Calculated properties

Na2CaB2O5 (space group C2) by DFT (r2SCAN) → formation energy -2.5 eV/atom
CsMnBr₃ (cesium manganese bromide) (space group P6₃/mmc, #194) by r²SCAN+U+rVV10 → largest atomic moment 4.54 μB, magnetisation 0.00 T, lead of parallel spins over the best other order -25 meV per magnetic atom [expt.: ordered moment 3.5 μB (CsNiCl3 type, for Mn, 4.5 K)]
MgGa (space group Pm3̄m, #221) by DFT (r2SCAN) → volume 19 Å³/atom [expt.: MgGa (I41/a): volume 19.16 Å³/atom (diffraction)]
K₃Ag₂Cl₅ (space group Imm2, #44) by DFT (r2SCAN) → electronic permittivity 2.84, lowest optical vibration at Γ 27 cm⁻¹, highest vibration at Γ, with the longitudinal shift 215 cm⁻¹, mean frequency of the polar vibrations 61 cm⁻¹
NaLi₂Sb (space group R3m, #160) by hybrid DFT (HSE06) → calculated least direct gap 1.78 eV
Li₂HPO₄ (dilithium hydrogen phosphate) (space group Pmn2₁, #31), compare: mixture by RPBE against the same mixture → energy in RPBE above the mixture of its competing phases 23 meV per atom
Cs₂Nb₂OSe₅ (space group P2₁, #4) by a switching path (energies and Berry phases in r²SCAN+rVV10) → ideal switching field 44.3 MV/cm
SnSbTe (space group P4/nmm, #129) by DFT (r2SCAN) → energy above competing phases 44 meV/atom, states at Fermi level 0.17 per eV per atom
CdCN₂ (cadmium cyanamide) (space group R3m, #160) by GW (G₀W₀@r²SCAN) → calculated band gap 3.7 eV
Ta₄Cu₃ (space group P6/mmm, #191) by isotropic Eliashberg theory in PBEsol → superconducting temperature by isotropic Eliashberg theory 1.6 K
CaCu₂Si (space group P6₃/mmc, #194), wavelength: 555, thickness: 10 by PBEsol, from the optical spectrum → plasma energy of the free electrons 5.53 eV
PrBr₃ (praseodymium bromide) (space group P6₃/m, #176) by PET-OMat, Reuss's bound at 300 K (on a structure that the potential relaxed and DFT didn't) → Reuss bulk modulus at 300 K by a learned potential 19 GPa